crystal & space group & system & functional & remark & result & experiment \\
\hline
orthorhombic InSc2N3 (001) surface & Immm, #71 & 9.6 Å film & GGA-PBEsol & - & mean NN distance 2.135 Å; vertical distance between the film's topmost and bottommost nuclei 8.037 Å; closest atom–atom distance 2.105 Å & - \\
cubic NiCu2 (111) surface & Fm-3m, #225 & 15.9 Å film & GGA-PBE & - & electron work function 5.0 eV & - \\
hexagonal BaCu (10-10) surface & P63/mmc, #194 & 11.6 Å film & r²SCAN & - & electron work function 2.6 eV & BaCu (P63/mmc): work function 2.5 eV \\
L10 FePt & P4/mmm & (110) surface, 7.6 Å film & GGA-PBEsol & doubtful: the k-mesh, or the interpolation on it, may be too coarse & D(E) averaged from about 0.2 eV below to about 0.2 eV above E_F 1.093 states/eV per atom; near-E_F spin polarization -52.90 % & - \\
α-quartz BeF2 (0001) surface & - & 8.8 Å film & r²SCAN & - & electron affinity 2.2 eV & - \\
2H-MoS2 & - & neutral missing Mo atom, 24-atom cell & HSE & doubtful: the moment doesn't fit the electron count, so bands are partly filled on this k-mesh & net spin magnetisation per cell 1.5 μ_B; max. atomic spin moment m_s 0.181 μ_B & - \\
tetragonal SrCoNiAs2 & I-4m2, #119 & - & SevenNet-l3i5 (machine-learned potential) & - & G_H 21.80 GPa; aggregate Young's modulus Y (VRH) 57.71 GPa; elastic constant C11 141.3 GPa; elastic constant C12 38.97 GPa; elastic constant C13 50.99 GPa; elastic constant C33 43.48 GPa & - \\
orthorhombic NiSi (001) surface & Pmmn, #59 & 14.0 Å film & GGA-PBE & doubtful: it includes the strain energy of another functional's geometry & specific surface energy 1.8 J/m2 & - \\
tetragonal AuAg9In2 & P4/mmm, #123 & - & GGA-PBEsol & - & D(E) averaged from about 0.4 eV below to about 0.4 eV above E_F 0.285 states/eV per atom & - \\
rhombohedral TlYS2 (11-20) surface & R-3m, #166 & 7.9 Å film & GGA-PBEsol & - & ionization energy 4.7 eV & - \\
cinnabar CdTe (10-10) surface & P3121, #152 & 9.1 Å film & GGA-PBEsol & - & mean NN distance 2.761 Å; vertical distance between the film's topmost and bottommost nuclei 8.549 Å; closest atom–atom distance 2.705 Å & - \\
bcc Fe (001) surface & Im-3m, #229 & 9.9 Å film & MEAM (force field) & - & specific surface energy 2.5 J/m2 & Fe (δ, Im-3m): mean surface energy 2.08 J/m² (at the melting point) \\
orthorhombic Hg2STe & Pmn21, #31 & - & Stillinger-Weber (force field) & - & V/N 29 Å³/atom & - \\
trigonal ScAlN2 & P3m1, #156 & substitutional O impurity at the N site (site 2 of 6), 1 in 18 & HSE & - & computed widest gap in the density of states around E_F 4.129 eV; computed HOMO-LUMO gap 0.000 eV; net spin magnetisation per cell 1 μ_B; max. atomic spin moment m_s 0.115 μ_B & - \\
orthorhombic InAl2PAs2 & Imm2, #44 & - & PBE+D4 & doubtful: it includes the strain energy of another functional's geometry & E_form -0.4 eV per atom & - \\
trigonal EuZn2P2 & P-3m1, #164 & - & GGA-PBEsol & - & E_form -0.8 eV per atom & - \\